{"compound": "Sn4Ge4SeTe7", "space_group": "P1", "system": "neutral Se-on-Ge antisite (site 1 of 4), 32-atom cell, from the pure elements", "method": "r²SCAN", "ΔE_f [eV]": 1.0}
{"compound": "ScIr2In", "space_group": "P4/mmm", "method": "r²SCAN", "a-axis lattice constant [angstrom]": 4.340, "cell parameter along the c axis [angstrom]": 3.505}
{"compound": "monoclinic ordered TaMo0.5W0.5SiC3", "space_group": "Cm, monoclinic", "method": "PET-OMAD-S (machine-learned potential)", "polycrystalline shear wave velocity [km s⁻¹]": 2.755, "elastic Debye temperature θ_D [K]": 399.9}
{"compound": "Fe4Rh5Zn", "space_group": "P4/mmm", "system": "(110) surface, 8.4 Å film", "method": "PBEsol", "magnetization M [μB/atom]": 1.7}
{"compound": "trigonal TiSi2C3(11-20) surface", "space_group": "P3m1, trigonal", "system": "thickness t = 6.3 Å", "method": "HSE06", "remark": "doubtful: it includes the strain energy of another functional's geometry", "surface formation energy [J/m²]": 2.4}
{"compound": "Au2Ag3", "space_group": "Fdd2", "system": "(010) surface, 10.5 Å film", "method": "r²SCAN", "average distance from each atom to its closest neighbor [angstrom]": 2.816, "slab thickness d between the centres of the outermost atoms [angstrom]": 9.354, "shortest nearest-neighbor distance [angstrom]": 2.754}
{"compound": "tetragonal Tb2Pd2In", "space_group": "P4/mbm, tetragonal", "method": "PBEsol", "a-axis lattice constant [angstrom]": 7.598, "cell parameter along the c axis [angstrom]": 3.693, "crystal density [g/cm³]": 10.05, "average distance from each atom to its closest neighbor [angstrom]": 2.833, "shortest nearest-neighbor distance [angstrom]": 2.772, "experimental value": "a = 7.67, c = 3.72 Å (neutron diffraction)"}
{"compound": "monoclinic Ba2AgCu(010) surface", "space_group": "P21/m, monoclinic", "system": "thickness t = 6.9 Å", "method": "LDA", "E_vac − E_F [eV]": 1.8}
{"compound": "Cd2Hg3Te5", "space_group": "Imm2", "system": "(100) surface, 4.6 Å film", "method": "HSE06", "CBM depth below vacuum [eV]": 3.4}
{"compound": "Sc2TiZn3", "space_group": "P4/mmm", "system": "(110) surface, 9.1 Å film", "method": "r²SCAN", "density of states within about 0.2 eV of the Fermi energy [states/eV per atom]": 1.167}
{"compound": "orthorhombic TiCoP", "space_group": "Pnma, orthorhombic", "method": "PBEsol", "average volume per atom [Å³/atom]": 12}
{"compound": "tetragonal SrPtGa6", "space_group": "P4/mmm, tetragonal", "method": "PBEsol", "density of states within about 0.4 eV of the Fermi energy [states/eV per atom]": 0.293}
{"compound": "rhombohedral Ta3W", "space_group": "R-3m, rhombohedral", "system": "neutral interstitial hydrogen (H_i), 32-atom host supercell", "method": "HSE12", "density of states within about 0.4 eV of the Fermi energy [states/eV per atom]": 0.764}
{"compound": "cubic RhNiZn2", "space_group": "Fm-3m, cubic", "method": "r²SCAN", "a-axis lattice constant [angstrom]": 5.854, "crystal density [g/cm³]": 9.678, "average distance from each atom to its closest neighbor [angstrom]": 2.535, "shortest nearest-neighbor distance [angstrom]": 2.535}
{"compound": "tetragonal ordered Hf0.25Zr0.75N(110) surface", "space_group": "P4/mmm, tetragonal", "system": "thickness t = 11.4 Å", "method": "LDA", "remark": "doubtful", "density of states within about 0.2 eV of the Fermi energy [states/eV per atom]": 0.318}
{"compound": "Pt2GaSi", "space_group": "P21/m", "system": "(001) surface, 18.7 Å film", "method": "LDA", "remark": "doubtful: it includes the strain energy of another functional's geometry", "surface formation energy [J/m²]": 1.6}
{"compound": "Cu3Au-type PdCu3", "system": "indium substitutional on copper (In_Cu), 1/24 substitution", "method": "HSE06", "density of states within about 0.4 eV of the Fermi energy [states/eV per atom]": 0.193}
{"compound": "monoclinic Sr3Au9Ag2", "space_group": "C2/m, monoclinic", "system": "gallium substitutional on gold (Ga_Au) (8-fold site), 1/18 substitution", "method": "r²SCAN", "a-axis lattice constant [angstrom]": 14.63, "lattice parameter b [angstrom]": 9.665, "cell parameter along the c axis [angstrom]": 4.647, "mean distance between the dopant and its 8 nearest neighbours [angstrom]": 2.762, "per-atom volume change ΔV/V_0 [%]": -0.534}
{"compound": "cubic EuHg(110) surface", "space_group": "Pm-3m, cubic", "system": "thickness t = 5.4 Å", "method": "PBEsol", "surface formation energy [J/m²]": 0.7}
{"compound": "monoclinic AsP3", "space_group": "Cm, monoclinic", "system": "nanosheet, 3 ML", "method": "rVV10", "cleaving energy [J/m²]": 0.4}
{"compound": "MgNiIn", "space_group": "Pnma", "system": "(010) surface, 8.6 Å film", "method": "PBEsol", "E_vac − E_F [eV]": 4.1}
{"compound": "triclinic W2Mo8AlNi", "space_group": "P-1, triclinic", "method": "HISS", "theoretical band gap E_g [eV]": 0.0}
{"compound": "SrMg2Rh", "space_group": "Cmcm", "method": "PBEsol", "formation energy from the elements [eV per atom]": -0.3}
{"compound": "trigonal TiMoTe4", "space_group": "P-3m1, trigonal", "system": "iodine substitutional on tellurium (I_Te) (site 1 of 4), 1/24 substitution", "method": "r2SCAN+rVV10", "remark": "doubtful: two programs disagree under rev-vdW-DF2", "cell parameter along the c axis [angstrom]": 28.17}